Relaxed structures from a DFT study of As on La's site in LaAlO3 (R-3c)

They can include metastable forms and reference structures, such as a clean host or a free molecule. Learned potentials proposed many of the starting structures, and made any amorphous part.

A periodic cell (Al16AsLa15O48), relaxed in r2SCAN with forces of up to 0.14 eV/Å left:
80
Lattice="-5.3688 3.0997 8.7405 -5.3688 -3.0997 -8.7405 0 -6.1993 8.7405" pbc="T T T"
As -6.155 -3.109 -5.48
Al -2.707 -1.569 -4.399
O -6.666 -2.527 -3.501
O -5.13 -4.732 -3.154
O -3.944 -2.242 -3.157
Al -5.337 -3.118 -2.228
O -6.746 -3.931 -1.187
O -5.571 -1.523 -1.179
La -5.358 -6.188 -1.096
La -2.682 -1.556 -1.141
La -8.047 -1.526 -1.062
O -4.048 -3.722 -0.95
Al -5.336 -9.262 0.028
Al -2.679 -4.636 -0.007
O -5.132 -7.65 0.963
O -6.706 -5.503 1.02
O -3.978 -0.872 0.975
O -9.316 -0.845 0.957
O -7.902 -3.094 1.085
La -5.412 -3.108 1.076
O -2.399 -3.076 1.105
O -6.651 -0.73 1.145
O -4.001 -5.259 1.197
O -1.289 -0.56 1.308
Al -2.726 -1.599 2.135
Al -5.334 -6.233 2.167
Al -8.076 -1.515 2.197
O -6.688 -7.224 3.13
O -9.346 -2.456 3.21
O -4.021 -2.423 3.174
O -3.974 -6.817 3.335
O -5.573 -4.698 3.301
La -2.682 -4.689 3.274
La -8.048 -4.597 3.269
O -6.697 -2.264 3.33
O -8.018 0.011 3.265
La -5.459 0.008 3.272
O -2.714 0.009 3.265
O -1.312 -2.036 3.418
Al -8.089 -7.685 4.404
Al -5.371 -3.105 4.366
Al -10.702 -3.049 4.377
O -9.372 -4.028 5.339
O -7.772 -6.209 5.448
La -5.304 -6.238 5.416
O -4.01 -3.953 5.367
La -8.083 -1.51 5.402
O -5.175 -1.523 5.431
O -6.653 0.741 5.391
O -2.529 -6.192 5.464
O -1.336 -3.781 5.516
La -2.712 -1.594 5.534
O -6.695 -3.748 5.561
O -3.978 0.885 5.561
Al -8.047 -4.646 6.547
Al -2.692 -4.648 6.541
Al -5.375 0.012 6.562
O -9.419 -5.553 7.497
O -6.749 -0.879 7.521
O -4.06 -5.491 7.554
O -8.275 -3.089 7.636
La -5.425 -3.091 7.641
O -2.857 -3.09 7.637
O -1.377 -5.347 7.734
O -4.057 -0.686 7.726
O -5.573 1.544 7.711
O -6.748 -5.297 7.765
Al -5.373 -6.194 8.717
Al -2.693 -1.534 8.739
O -6.697 -2.44 9.717
La -2.711 -4.589 9.751
La -8.083 -4.678 9.874
O -5.175 -4.666 9.86
O -4.009 -2.236 9.911
La -5.301 0.044 9.852
Al -5.372 -3.078 10.915
O -6.698 -3.913 11.954
O -5.577 -1.477 11.97
O -4.021 -3.753 12.112
La -5.408 -3.08 14.203

A periodic cell (Al16AsLa15O48, charge -2), relaxed in r2SCAN with forces of up to 0.20 eV/Å left:
80
Lattice="-5.3688 3.0997 8.7405 -5.3688 -3.0997 -8.7405 0 -6.1993 8.7405" pbc="T T T"
As -5.618 -2.979 -5.641
Al -5.375 -6.169 -4.375
Al -2.709 -1.571 -4.39
O -5.261 -4.703 -3.208
O -4.033 -2.195 -3.196
O -6.815 -2.289 -3.108
Al -5.37 -3.109 -2.219
La -5.345 -6.17 -1.123
O -6.688 -4.013 -1.11
O -3.992 -3.843 -1.095
La -8.045 -1.568 -1.089
La -2.71 -1.564 -1.131
O -5.432 -1.618 -1.001
O -5.165 -7.556 0.815
O -2.481 -2.956 0.946
O -9.25 -0.798 0.915
O -7.936 -3.068 1.045
O -3.902 -0.724 1.018
La -5.399 -3.102 1.064
O -6.769 -5.491 1.159
O -4.054 -5.174 1.196
O -6.615 -0.719 1.205
O -1.185 -0.521 1.459
Al -5.329 -6.23 2.167
Al -2.69 -1.553 2.232
Al -8.078 -1.531 2.198
O -6.583 -7.406 3.146
O -4.12 -2.515 3.072
O -9.435 -2.437 3.158
O -3.903 -6.8 3.264
La -2.677 -4.671 3.285
La -8.083 -4.612 3.269
O -1.488 -2.515 3.332
O -6.77 -2.379 3.329
La -5.413 -0.01 3.296
O -5.588 -4.793 3.413
O -7.974 -0.062 3.357
O -3.043 -0.117 3.432
Al -5.372 -3.113 4.375
Al -2.69 1.5 4.384
O -7.853 -6.108 5.277
O -5.196 -1.469 5.342
La -5.368 -6.247 5.433
O -2.558 -6.169 5.42
O -9.325 -3.862 5.404
O -3.97 -3.867 5.394
La -8.112 -1.518 5.42
La -2.563 -1.503 5.402
O -6.73 0.769 5.5
O -1.28 -3.838 5.609
O -6.658 -3.722 5.635
O -4.082 1.003 5.598
Al -8.044 -4.654 6.55
Al -2.692 -4.656 6.557
Al -5.374 -0.007 6.565
O -9.455 -5.595 7.425
O -4.099 -5.51 7.502
O -6.703 -0.975 7.522
La -5.38 -3.087 7.636
O -6.771 -5.477 7.681
O -2.811 -3.169 7.734
O -4.019 -0.75 7.651
O -1.432 -5.487 7.755
O -8.206 -3.203 7.785
O -5.579 1.461 7.829
Al -5.364 -6.2 8.732
Al -2.695 -1.558 8.743
Al -8.045 -1.547 8.738
Al -10.7 -6.175 8.756
O -5.255 -4.584 9.734
La -2.707 -4.644 9.823
La -8.125 -4.719 9.928
O -6.727 -2.315 9.854
O -4.06 -2.187 9.892
La -5.366 0.024 9.859
Al -5.364 -3.099 10.918
O -6.648 -3.992 11.968
O -3.941 -3.844 11.975
O -5.437 -1.62 12.111
La -5.394 -3.1 14.174

A periodic cell (Al40AsLa39O120, charge +2), relaxed in r2SCAN:
200
Lattice="-2.6844 -4.6495 13.1107 8.0532 7.7492 8.7405 -13.4219 1.5498 4.3702" pbc="T T T"
O -1.199 1.817 3.09
O -2.899 -0.001 3.271
As -1.112 0.001 3.272
O 1.442 2.508 3.307
Al -8.046 1.558 4.376
Al -2.827 1.64 4.428
O -1.232 0.411 5.059
O -6.688 0.677 5.4
O -2.359 3.049 5.42
O -9.366 0.846 5.497
O -7.885 3.099 5.473
La -5.431 3.133 5.506
La 0.124 3.076 5.454
O 2.879 3.102 5.481
O -3.983 0.882 5.563
O 1.399 0.885 5.58
Al 0.089 -0.058 6.53
Al -10.747 0.029 6.574
Al -5.374 -0.004 6.573
Al -2.658 4.641 6.555
Al 2.7 4.648 6.554
O -1.367 -0.831 7.515
O -0.251 1.555 7.523
O -6.684 -0.908 7.584
O -10.75 1.554 7.642
O -3.958 3.71 7.58
O 1.397 3.742 7.613
O -9.323 3.783 7.632
La 5.36 6.192 7.553
O -9.336 -0.69 7.677
O -4.026 -0.7 7.716
La -8.075 1.541 7.662
O -5.528 1.535 7.663
La -2.707 1.549 7.745
O -6.641 3.99 7.674
O -1.293 4.023 7.69
O 4.094 4.03 7.722
Al -10.745 3.071 8.723
Al -5.357 3.096 8.746
Al -0.012 3.085 8.708
Al -2.68 -1.548 8.754
O -1.324 -2.399 9.744
O 4.047 6.849 9.741
La -10.72 0.047 9.766
O -7.862 0 9.832
La -5.37 -0.011 9.847
O -2.522 0.006 9.823
La 0.013 -0.01 9.843
O -9.382 2.228 9.799
O -4.058 2.2 9.809
O 1.303 2.177 9.751
O -1.38 2.43 9.843
La -8.051 4.623 9.826
O 0.172 4.628 9.833
La 2.619 4.601 9.795
O -5.162 4.668 9.812
La -2.666 4.658 9.835
O -1.373 6.842 9.795
O -4.014 -2.24 9.92
O -6.724 2.46 9.885
O 1.331 7.07 9.865
O -13.113 -0.125 10.003
O 6.826 7.342 10.227
Al -2.675 1.549 10.94
Al -8.035 1.558 10.927
Al 5.222 6.106 10.867
Al -5.363 6.207 10.947
Al 0.004 6.183 10.914
O -0.173 -1.561 12.035
La -13.395 -1.548 12.029
O -10.916 -1.543 12.008
La -8.096 -1.531 11.984
O -5.533 -1.545 12.011
La -2.653 -1.546 12.017
O -3.965 0.645 12.011
O 1.389 0.633 11.958
O -9.353 0.661 11.972
O -1.288 0.899 12.042
La -10.699 3.08 12.007
O -8.215 3.104 12.034
La -5.365 3.112 12.018
O -2.835 3.106 12.013
La -0.006 3.087 12.023
O 2.494 3.09 12.015
O -6.651 5.277 11.97
O -1.277 5.306 11.989
O 4.12 5.254 11.99
O 1.417 5.544 12.03
La 2.544 7.748 12.013
La -2.644 7.765 12.016
O -0.099 7.75 12.001
O -4.046 -3.809 12.148
O -6.655 0.905 12.055
O -3.968 5.564 12.053
O -5.614 7.748 12.141
O -12.058 0.935 12.155
Al -10.726 0.008 13.115
Al -5.362 0.016 13.112
Al 0.011 0.002 13.113
Al 2.673 4.632 13.109
Al -8.015 4.659 13.118
Al -2.666 4.652 13.108
O -2.362 -2.972 14.032
La -5.461 -2.99 14.06
O -9.42 -0.91 14.145
O -3.957 8.423 14.074
La -10.734 -3.087 14.18
O -7.889 -3.123 14.23
O -4.092 -0.94 14.223
O -6.75 -0.669 14.221
La -8.044 1.548 14.186
O -5.2 1.545 14.224
La 2.685 1.535 14.206
O -10.51 1.555 14.218
La -2.674 1.565 14.203
O 0.209 1.576 14.168
O -6.756 3.734 14.168
O -1.38 3.747 14.171
O 3.978 3.747 14.179
O -4.067 4.002 14.229
O 1.3 4.019 14.246
La -5.236 6.23 14.204
O -2.512 6.19 14.205
La -0.022 6.205 14.223
O 2.86 6.21 14.18
O -7.723 6.256 14.237
O -12.079 -0.653 14.277
O -1.379 -0.551 14.264
O -9.415 4.05 14.267
La 5.286 6.091 14.342
Al -2.594 -1.579 15.243
Al -13.404 -1.549 15.294
Al -8.059 -1.532 15.292
Al -10.733 3.094 15.291
Al -5.368 3.139 15.288
Al 0.006 3.086 15.286
O -14.75 -2.473 16.235
O -1.31 2.139 16.323
O -5.595 4.761 16.341
O -9.339 -2.423 16.362
O -12.046 -2.227 16.441
O -6.626 -2.166 16.42
O -2.943 -0.103 16.431
La -10.75 0.001 16.386
O -8.211 0.019 16.366
La 0.036 -0.007 16.385
La -5.385 0.097 16.375
O -6.661 2.242 16.377
O 1.393 2.434 16.418
O -9.348 2.456 16.442
O -3.991 2.466 16.429
La -8.059 4.559 16.402
O -0.159 4.612 16.408
La 2.65 4.63 16.398
O 5.205 4.645 16.391
La -2.657 4.654 16.391
O -3.93 6.809 16.365
O -6.569 7.484 16.569
Al -16.012 -3.036 17.501
Al -8.05 1.536 17.491
Al -2.685 1.528 17.485
Al 2.702 1.548 17.473
Al -5.278 6.234 17.531
Al 0.007 6.194 17.477
O -6.734 0.602 18.522
O -1.378 0.627 18.526
O -12.107 0.668 18.546
O -4.059 5.21 18.513
O 1.335 5.315 18.517
O -6.78 5.58 18.544
La -13.392 -1.595 18.639
O -9.417 0.875 18.61
O -4.078 0.93 18.622
O 1.317 0.901 18.613
O -7.875 3.083 18.588
La -5.354 3.101 18.593
O -2.467 3.076 18.574
La -0.003 3.101 18.562
O 2.858 3.1 18.574
O -1.365 5.541 18.617
Al -10.732 0.006 19.674
Al -8.049 4.629 19.669
Al -2.676 4.642 19.658
Al 2.69 4.644 19.657
La -2.689 1.552 20.744
O -0.174 1.552 20.741
O -9.337 3.749 20.731
O -3.972 3.731 20.716
O 1.355 3.777 20.702
La -8.052 1.549 20.779
O -5.565 1.546 20.775
O -10.866 1.554 20.764
O -6.65 4.015 20.778
O -1.307 4.008 20.809
Al -0.009 3.094 21.83
Al -5.36 3.106 21.855
O -9.425 2.221 22.934
La -8.034 4.662 22.935
O -5.157 4.66 22.921
O -6.759 2.5 23.017

A periodic cell (Al40AsLa39O120), relaxed in r2SCAN:
200
Lattice="-2.6844 -4.6495 13.1107 8.0532 7.7492 8.7405 -13.4219 1.5498 4.3702" pbc="T T T"
As -0.243 0.366 2.719
O -1.232 1.911 3.143
O 1.411 2.502 3.32
O -2.937 -0.089 3.397
Al -8.04 1.534 4.374
Al -2.702 1.488 4.406
O -2.455 3.13 5.349
O -6.759 0.637 5.441
La -2.602 -1.551 5.457
O -9.429 0.87 5.474
O -4.105 0.962 5.538
La 0.037 3.032 5.49
O -7.897 3.091 5.472
La -5.376 3.091 5.486
O 2.862 3.106 5.459
O -1.451 0.689 5.552
O 1.344 0.909 5.569
Al 0 -0.012 6.522
Al -2.673 4.637 6.549
Al -10.765 0.009 6.573
Al -5.366 -0.008 6.566
Al 2.676 4.632 6.559
O -6.663 -0.944 7.599
O -10.773 1.558 7.632
O -3.952 3.68 7.589
O 1.397 3.727 7.621
O -9.326 3.764 7.637
La 5.313 6.166 7.608
O -1.292 -0.908 7.652
O -9.337 -0.675 7.671
O -3.982 -0.664 7.697
La -8.081 1.529 7.668
O -5.565 1.517 7.694
La -2.662 1.523 7.657
O -0.145 1.529 7.69
O -6.636 3.996 7.667
O -1.281 3.975 7.655
O 4.082 3.984 7.67
O 2.529 6.176 7.669
Al -2.679 -1.559 8.746
Al -10.763 3.074 8.735
Al -5.36 3.084 8.745
Al 0.006 3.089 8.749
O -1.386 -2.455 9.819
La -10.819 0.041 9.771
O -7.858 0.007 9.818
La -5.372 -0.004 9.832
La 0.02 -0.002 9.817
O -9.431 2.211 9.825
O -4.085 2.188 9.835
O 1.3 2.213 9.834
La -8.06 4.622 9.834
La -2.677 4.642 9.836
O 0.166 4.649 9.823
La 2.682 4.641 9.841
O -5.163 4.659 9.806
O -1.382 6.845 9.811
O 4.048 6.903 9.799
O -4.057 -2.207 9.903
O -13.282 -0.066 9.924
O -2.515 -0.01 9.857
O -6.761 2.479 9.888
O -1.397 2.458 9.872
O 1.321 7.081 9.879
O 6.764 7.274 10.126
Al -5.369 -3.103 10.932
Al -8.056 1.545 10.933
Al -2.68 1.55 10.937
Al -5.375 6.189 10.943
Al 0.005 6.186 10.928
Al 5.355 6.177 10.994
O 4.025 5.236 11.926
O -5.554 -1.561 12.03
O -0.177 -1.564 12.038
La -13.41 -1.543 12.015
La -8.096 -1.538 11.99
La -2.669 -1.52 11.973
O -9.339 0.623 11.985
O -3.959 0.619 12.014
O 1.405 0.611 11.987
O -6.653 0.894 12.046
La -10.738 3.079 12.018
La -5.375 3.097 12.021
O -2.859 3.087 12.04
La 0.004 3.095 12.028
O -6.657 5.242 11.962
O -1.3 5.289 11.987
La -2.653 7.725 12.03
O -0.152 7.74 12.013
La 2.662 7.723 12.045
O -3.982 -3.742 12.145
O -10.898 -1.581 12.059
O -12.029 0.879 12.061
O -1.283 0.899 12.051
O -8.228 3.073 12.069
O 2.491 3.062 12.07
O 1.374 5.525 12.059
O -3.983 5.552 12.061
O -5.63 7.727 12.087
Al -10.735 -0.004 13.111
Al -5.368 -0.008 13.115
Al 0.007 -0.011 13.113
Al -2.687 4.647 13.119
Al 2.685 4.64 13.121
Al -8.04 4.659 13.118
La -5.499 -3.054 14.145
O -7.829 6.293 14.129
O -4.044 8.358 14.111
O -7.93 -3.087 14.181
O -4.074 -0.979 14.197
O -9.448 -0.883 14.202
O -6.761 -0.655 14.235
O -1.415 -0.651 14.222
O -5.199 1.537 14.204
O 0.186 1.546 14.198
La 2.694 1.548 14.204
O -10.55 1.575 14.185
La -8.055 1.555 14.202
La -2.681 1.573 14.204
O -1.39 3.731 14.183
O 3.986 3.748 14.183
O -6.761 3.764 14.206
O -4.077 3.993 14.24
O -2.508 6.183 14.21
La -0.013 6.194 14.224
O 2.893 6.212 14.179
O -12.118 -0.634 14.262
O 1.297 4.018 14.268
O -9.427 4.059 14.277
La -5.342 6.193 14.265
O -2.428 -3.219 14.363
Al -13.413 -1.551 15.306
Al -8.06 -1.55 15.306
Al -2.643 -1.491 15.306
Al -10.729 3.103 15.31
Al -5.361 3.093 15.308
Al 0.002 3.085 15.307
O -1.292 2.129 16.347
O -9.328 -2.46 16.376
O -14.727 -2.446 16.36
O -12.023 -2.204 16.43
O -6.61 -2.233 16.374
O -2.932 -0.073 16.443
La -10.731 0.002 16.391
O -8.197 -0.021 16.414
La -5.418 0.034 16.411
La 0.035 -0.011 16.411
O -6.656 2.183 16.371
O -9.336 2.429 16.411
O -3.964 2.417 16.403
O 1.4 2.446 16.43
O -5.505 4.612 16.424
O -0.191 4.612 16.421
O 5.202 4.63 16.417
La -8.03 4.652 16.412
La -2.697 4.65 16.407
La 2.69 4.652 16.38
O -3.951 6.793 16.367
O -6.746 6.953 16.437
Al -8.057 1.545 17.496
Al -2.695 1.528 17.493
Al 2.696 1.548 17.487
Al -5.371 6.232 17.481
Al -0.005 6.19 17.485
O 1.303 5.293 18.54
La -13.323 -1.584 18.618
O -12.136 0.638 18.564
O -6.769 0.642 18.569
O -1.406 0.635 18.561
O -9.454 0.899 18.603
O 1.289 0.911 18.611
O -4.092 0.952 18.636
O -7.891 3.092 18.578
La -5.364 3.127 18.587
O -2.499 3.105 18.552
La -0.01 3.106 18.568
O 2.879 3.098 18.594
O -4.064 5.297 18.56
O -6.743 5.511 18.637
O -1.385 5.568 18.628
Al -10.724 0.001 19.679
Al -8.049 4.642 19.676
Al -2.685 4.648 19.669
O -9.34 3.741 20.74
O -3.981 3.718 20.723
O 1.376 3.746 20.717
O -10.892 1.548 20.771
La -8.05 1.546 20.77
O -5.556 1.512 20.811
La -2.691 1.538 20.752
O -6.667 3.975 20.811
O -1.303 3.969 20.783
Al -0.009 3.088 21.848
Al -5.367 3.092 21.87
O -9.447 2.189 22.929
La -8.04 4.648 22.92
La -2.677 4.644 22.943
O -6.768 2.485 23.027
O -5.181 4.649 22.955
Al -8.004 4.613 26.164

A periodic cell (Al40AsLa39O120, charge -2), relaxed in r2SCAN:
200
Lattice="-2.6844 -4.6495 13.1107 8.0532 7.7492 8.7405 -13.4219 1.5498 4.3702" pbc="T T T"
Al -0.015 0.001 0.046
O -1.33 2.131 3.21
O 1.529 2.598 3.217
O -3.042 0 3.283
As -0.284 0.528 3.653
Al -8.073 1.547 4.373
Al -2.804 1.557 4.363
O -1.355 0.638 5.329
O -6.76 0.645 5.423
La 0.051 2.978 5.389
O -2.5 3.084 5.437
O 2.859 3.106 5.446
O -9.434 0.885 5.5
O -4.075 0.925 5.541
O -7.882 3.102 5.462
La -5.399 3.108 5.479
Al -2.682 4.634 6.54
Al 2.666 4.635 6.544
Al -10.788 0.028 6.578
Al -5.38 -0.004 6.559
Al 0.044 -0.034 6.596
O -6.678 -0.921 7.605
O -1.349 -0.879 7.566
O -0.222 1.527 7.646
O -3.971 3.721 7.614
O 1.389 3.717 7.615
O -9.295 3.75 7.645
O -9.354 -0.67 7.679
O -4.011 -0.644 7.698
La -8.092 1.543 7.654
O -5.564 1.544 7.66
La -2.705 1.549 7.677
O -10.777 1.557 7.667
O -6.641 4.014 7.668
O -1.3 4.005 7.669
O 4.068 3.983 7.657
La 5.365 6.186 7.658
Al -2.699 -1.546 8.724
Al -10.733 3.082 8.739
Al -5.374 3.096 8.744
Al -0.011 3.091 8.724
O 6.561 7.039 9.728
O -1.382 -2.438 9.777
La -10.778 0.046 9.783
O -7.869 -0.003 9.832
La -5.376 -0.002 9.838
O -2.512 0.006 9.824
O -9.371 2.225 9.799
O -4.077 2.185 9.8
O 1.269 2.175 9.811
La -8.069 4.632 9.828
O 0.167 4.645 9.822
La 2.69 4.648 9.831
O -5.19 4.651 9.828
La -2.692 4.654 9.828
O -1.411 6.83 9.795
O 3.93 6.825 9.794
O -4.083 -2.189 9.867
O -13.25 -0.026 9.894
La -0.005 -0.012 9.851
O -6.738 2.463 9.886
O -1.414 2.473 9.856
O 1.261 7.11 9.853
O -11.927 2.415 10.107
Al -8.048 1.548 10.929
Al 2.677 1.543 10.938
Al -2.69 1.55 10.928
Al -5.375 6.2 10.932
Al -0.025 6.192 10.916
Al 5.37 6.213 10.933
O -3.983 -3.735 12.037
O -10.925 -1.566 12.04
O -5.565 -1.556 12.023
La -2.693 -1.568 12.015
La -8.072 -1.549 12.017
O -0.194 -1.545 12.018
O -9.372 0.647 11.975
O -3.974 0.627 11.993
O 1.396 0.621 11.994
O -6.667 0.895 12.05
O -1.277 0.932 12.023
La -10.715 3.095 12.048
O -8.207 3.089 12.049
La -5.387 3.117 12.032
O -2.88 3.096 12.026
La -0.014 3.108 12.011
O 2.477 3.086 12.034
O -6.662 5.287 11.991
O -1.307 5.282 11.98
O 4.024 5.275 11.962
O 1.361 5.546 12.044
O -3.979 5.559 12.037
O -0.191 7.742 12.014
La 2.616 7.726 11.999
O -5.537 7.756 11.997
La -2.715 7.757 12.033
O -12.092 0.851 12.148
Al -10.748 -0.014 13.124
Al -5.382 -0.01 13.117
Al -0.012 0.003 13.108
Al -8.056 4.652 13.118
Al -2.71 4.662 13.113
Al 2.666 4.653 13.109
O -2.522 -3.043 14.149
La 5.397 6.188 14.136
O -4.033 8.391 14.098
La -5.35 -3.16 14.206
O -7.881 -3.102 14.2
O -9.446 -0.912 14.161
O -4.117 -0.916 14.199
O -6.784 -0.625 14.24
O -1.444 -0.579 14.18
O -10.556 1.541 14.218
La -8.06 1.551 14.214
O -5.207 1.561 14.192
La -2.697 1.567 14.198
O 0.182 1.568 14.186
La 2.685 1.556 14.199
O -6.78 3.748 14.2
O -1.409 3.746 14.175
O 3.968 3.745 14.172
O -4.101 4.026 14.232
O 1.278 4.031 14.242
O -7.93 6.192 14.178
O -2.515 6.202 14.201
La -0.037 6.212 14.214
O 2.869 6.208 14.193
O -12.111 -0.667 14.285
O -9.46 4.011 14.251
La -5.394 6.296 14.269
Al -2.656 -1.524 15.249
Al -13.431 -1.553 15.309
Al -8.068 -1.549 15.291
Al -5.373 3.112 15.296
Al -0.007 3.105 15.293
O -9.375 -2.452 16.347
O -14.743 -2.44 16.334
O -12.058 -2.209 16.443
O -6.693 -2.161 16.43
La -10.764 -0.015 16.404
O -8.259 0.004 16.387
La -5.388 0.024 16.385
O -2.897 -0.026 16.384
La 0.019 0.021 16.388
O -6.658 2.173 16.363
O -1.293 2.175 16.352
O -3.969 2.438 16.394
O -9.35 2.459 16.426
O 1.4 2.468 16.408
O -5.526 4.616 16.425
O -0.191 4.635 16.401
O 5.177 4.649 16.392
La -8.047 4.679 16.382
La -2.708 4.659 16.39
La 2.68 4.659 16.382
O -3.966 6.792 16.354
O -6.782 6.919 16.409
Al -2.696 1.529 17.476
Al -8.069 1.55 17.483
Al 2.684 1.554 17.482
Al -5.379 6.242 17.468
Al -0.015 6.193 17.485
O -6.79 0.621 18.548
O -1.419 0.63 18.542
O 1.284 5.287 18.541
La -13.468 -1.593 18.635
O -12.164 0.636 18.56
O -9.469 0.91 18.6
O -4.114 0.928 18.588
O 1.269 0.914 18.586
O -7.881 3.095 18.579
La -5.372 3.121 18.57
O -2.514 3.097 18.564
La -0.009 3.097 18.571
O 2.856 3.103 18.566
O -4.082 5.295 18.554
O -6.757 5.55 18.635
O -1.398 5.561 18.617
Al -10.749 0.002 19.671
Al 2.674 4.646 19.667
Al -8.057 4.652 19.673
Al -2.691 4.654 19.665
La -2.702 1.523 20.736
O -0.199 1.536 20.749
O -9.343 3.742 20.729
O -3.979 3.73 20.728
O 1.383 3.729 20.721
La -5.378 6.201 20.75
O -5.559 1.538 20.756
O -10.9 1.56 20.755
La -8.061 1.555 20.763
O -6.664 4.002 20.793
O -1.294 4.004 20.783
Al -5.379 3.093 21.849
Al -0.015 3.092 21.845
O -9.46 2.188 22.918
O -5.201 4.644 22.946
La -2.704 4.649 22.94
O -6.777 2.454 22.961
La -8.056 4.65 22.964

A periodic cell (Al40AsLa39O120, charge -1, atomic moments summing to 0.6 μB), relaxed in r2SCAN:
200
Lattice="-2.6844 -4.6495 13.1107 8.0532 7.7492 8.7405 -13.4219 1.5498 4.3702" pbc="T T T"
As -0.304 0.177 3.035
O -1.178 1.876 3.151
O 1.475 2.501 3.253
O -2.984 -0.088 3.416
Al -2.7 1.509 4.407
Al -8.039 1.553 4.38
O -2.456 3.164 5.326
O 2.845 3.137 5.431
La -2.599 -1.538 5.458
O -6.745 0.672 5.452
O -9.393 0.886 5.504
O 1.325 0.934 5.547
La -5.372 3.112 5.484
La 0.037 3.055 5.467
O -1.466 0.73 5.593
O -4.102 1.001 5.551
Al 0.002 0.002 6.531
Al -10.75 0.028 6.572
Al -5.359 0.007 6.565
Al 2.685 4.648 6.558
O -6.665 -0.942 7.581
O -1.286 -0.907 7.642
O -3.944 3.684 7.584
O 1.399 3.731 7.608
O -9.296 3.755 7.646
O -6.621 3.992 7.647
O -1.275 3.972 7.639
La 5.342 6.199 7.61
O -9.348 -0.72 7.661
O -3.98 -0.677 7.679
O -10.7 1.529 7.691
La -8.079 1.544 7.661
O -5.548 1.511 7.725
La -2.662 1.537 7.668
O -0.129 1.524 7.716
O 4.081 3.97 7.658
O 2.54 6.173 7.696
Al -8.052 -1.546 8.747
Al -10.75 3.086 8.73
Al -5.359 3.101 8.746
Al 0.01 3.105 8.745
Al -2.673 -1.544 8.751
O -1.372 -2.41 9.824
O -7.868 0.049 9.781
La -5.364 0.008 9.839
O -2.525 0.04 9.809
La 0.013 0.008 9.828
La -10.805 0.053 9.78
O 1.302 2.247 9.849
La -8.061 4.645 9.83
O -5.165 4.7 9.778
La -2.674 4.662 9.836
O 0.17 4.682 9.797
La 2.685 4.658 9.831
O -1.357 6.882 9.802
O 4.083 6.945 9.787
O -4.047 -2.189 9.915
O -13.285 -0.048 9.916
O -4.09 2.232 9.862
O -9.437 2.262 9.874
O -6.763 2.517 9.897
O -1.397 2.494 9.877
O 1.347 7.101 9.899
O 6.832 7.293 10.193
Al -5.368 -3.096 10.933
Al -8.051 1.558 10.935
Al -2.678 1.561 10.938
Al 2.694 1.561 10.94
Al 0.009 6.201 10.927
Al -5.369 6.209 10.952
Al 5.355 6.192 10.986
O -6.663 5.247 11.942
O 4.01 5.238 11.892
La -13.412 -1.535 12.02
La -8.073 -1.533 12.003
La -2.667 -1.538 12.008
O -9.329 0.613 11.978
O -3.952 0.621 12.014
O 1.408 0.595 11.969
O -12.016 0.881 12.042
O -6.64 0.878 12.011
O -1.268 0.894 12.015
La -10.734 3.099 12.014
La -5.37 3.119 12.024
La 0.003 3.11 12.026
O -1.307 5.293 11.965
O -0.141 7.738 12.035
La 2.656 7.737 12.045
La -2.659 7.751 12.033
O -4.032 -3.827 12.102
O -10.901 -1.585 12.088
O -5.525 -1.573 12.07
O -0.18 -1.586 12.087
O -8.208 3.063 12.109
O -2.844 3.083 12.066
O 2.494 3.053 12.098
O -3.987 5.534 12.05
O 1.365 5.512 12.055
O -5.61 7.716 12.151
Al -10.729 0.01 13.115
Al -5.368 0.01 13.122
Al 0.007 0.007 13.118
Al -8.035 4.678 13.119
Al -2.684 4.661 13.12
Al 2.69 4.655 13.118
O -2.426 -2.943 14.005
O 0.21 1.605 14.146
O -7.829 6.33 14.097
O -3.965 8.434 14.083
La -10.719 -3.093 14.204
O -7.904 -3.056 14.159
La -5.426 -3.059 14.167
O -9.448 -0.859 14.217
O -6.776 -0.611 14.234
O -10.545 1.609 14.154
La -8.049 1.571 14.207
O -5.225 1.596 14.163
La -2.686 1.579 14.207
La 2.699 1.561 14.204
O -6.752 3.824 14.225
O -1.375 3.778 14.192
O 4.006 3.789 14.182
O -2.513 6.215 14.185
La -0.013 6.214 14.222
O 2.9 6.245 14.151
O -4.114 -0.888 14.271
O -12.115 -0.594 14.28
O -1.408 -0.521 14.266
O -4.066 4.028 14.26
O -9.425 4.087 14.289
O 1.316 4.056 14.292
La -5.333 6.238 14.251
Al -13.411 -1.544 15.304
Al -8.046 -1.537 15.301
Al -2.626 -1.548 15.267
Al -5.358 3.115 15.305
Al 0.01 3.1 15.301
O -14.735 -2.505 16.26
O -1.296 2.127 16.321
O -3.976 6.822 16.339
O -9.321 -2.46 16.362
O -12.024 -2.222 16.414
O -6.587 -2.225 16.356
La -10.738 0.001 16.4
O -8.193 -0.027 16.439
La -5.389 0.046 16.399
La 0.026 -0.001 16.394
O -6.658 2.189 16.355
O -9.336 2.42 16.398
O -3.965 2.388 16.383
O 1.394 2.427 16.411
O 5.211 4.629 16.436
La -8.027 4.66 16.408
La -2.69 4.664 16.4
La 2.694 4.663 16.382
O -6.775 6.899 16.432
O -2.908 -0.113 16.491
O -5.483 4.603 16.459
O -0.177 4.598 16.457
Al -16.045 -3.061 17.488
Al -2.685 1.533 17.489
Al -8.052 1.555 17.492
Al 2.696 1.563 17.481
Al -5.366 6.234 17.486
O -2.494 3.139 18.517
O 2.855 3.136 18.542
La -13.414 -1.59 18.638
O -10.566 -1.523 18.552
O -12.139 0.675 18.589
O -6.764 0.677 18.584
O -1.393 0.681 18.577
O -9.45 0.928 18.613
O 1.306 0.93 18.628
O -4.081 0.98 18.65
O -7.89 3.12 18.554
La -5.362 3.136 18.582
La 0 3.113 18.566
O -4.039 5.338 18.555
O 1.319 5.35 18.554
O -6.721 5.523 18.662
O -1.365 5.59 18.656
Al -10.726 0.008 19.677
Al -5.351 0.002 19.66
Al -8.044 4.653 19.679
Al -2.678 4.663 19.668
O -9.351 3.745 20.71
O -3.991 3.714 20.682
O 1.353 3.756 20.683
O -10.873 1.54 20.803
O -5.551 1.509 20.835
La -8.047 1.562 20.768
La -2.682 1.554 20.75
O -6.677 3.959 20.808
O -1.315 3.956 20.786
Al 0.009 3.108 21.849
Al -5.359 3.108 21.865
O -9.425 2.249 22.942
La -8.044 4.664 22.943
O -5.152 4.689 22.899
O -6.745 2.511 23.053
